Calculated properties

hybrid DFT (HSE06) run on monoclinic gallium antimonate (P2/c) finished: calculated band gap = 3.23 eV
DFT (r2SCAN) run on tetragonal In₃Ga₂P₅ (I-4m2) finished: mean electron mass = 0.10 electron masses
MACE-MPA-0 (machine-learned potential) run on tetragonal Nb₅Se₄ (I4/m) finished: energy of formation = -0.72 eV per atom
hybrid DFT (HSE06) run on monoclinic Ag₂HgSiSe₃Te (Cm), +1.5% biaxial strain in (010), no Poisson relaxation finished: calculated band gap = 0.71 eV
DFT (r2SCAN) run on orthorhombic SrMg₂Pt (Cmcm) finished: density = 5.532 g/cm³, mean distance to the nearest neighbour = 2.852 Å, lattice constant a = 4.337 Å, lattice constant b = 11.29 Å, lattice constant c = 8.122 Å, mean distance from the Pt site to its 9 nearest neighbours = 2.915 Å
hybrid DFT (HSE06) run on monoclinic Rb₂Na₂Pb₄SbAs₃ (Cm), +1% isotropic strain within the (001) plane finished: calculated band gap = 0.59 eV
DFT (LDA) run on trigonal SrSn₂Te₃ (P-3m1) finished: elastic Debye temperature = 220.0 K
GFN1-xTB (tight binding) run on monoclinic B₄SbAsP₂ (Pm), shear strain of +4.5% between the [010] and [001] directions finished: hole mass (harmonic mean over directions) = 0.250 m_e, energy relative to the unstrained cell = 7.940 meV/atom, shear stress = 4.244 GPa
hybrid DFT (HSE06) run on monoclinic Ba₂MgAgAl₄ (C2/m), [010] axis strained uniaxially by -1.6% finished: calculated band gap = 0.00 eV
MACE-MPA-0 (machine-learned potential) run on monoclinic Si₄Se₅S (C2/m) (remark: doubtful: it relaxed to a cell whose proportions differ from the given one's by over 8%) finished: lowest optical phonon at the zone centre (negative if imaginary) = -135.6 cm⁻¹
MACE-MPA-0+D3(BJ) (machine-learned potential) run on trigonal Ba₃Ga₃Si₂SbO₁₄ (P321) finished: energy of formation = -2.68 eV per atom
LDA (VWN) run on tetragonal Zr₂Ir (I4/mcm) finished: calculated band gap = 0.00 eV [experiment: band gap 0 eV (a metal, no gap)]
PET-OMat-S (machine-learned potential) run on orthorhombic MnFe₂PtCo₂ (Cmmm) finished: lowest optical phonon at the zone centre (negative if imaginary) = 67.12 cm⁻¹
WC run on CsCl-type cobalt monosilicide, -1.5% isotropic strain within the (001) plane (remark: doubtful) finished: energy relative to the unstrained cell = -3.563 meV/atom
OFR2 run on monoclinic Cd₃HgZn₆S₁₀ (Pm) finished: calculated band gap = 1.15 eV
PET-OMat-S (machine-learned potential) run on tetragonal LaGa₆Al (P4/mmm), [110] axis strained uniaxially by +1% finished: volume = 20.6 Å³ per atom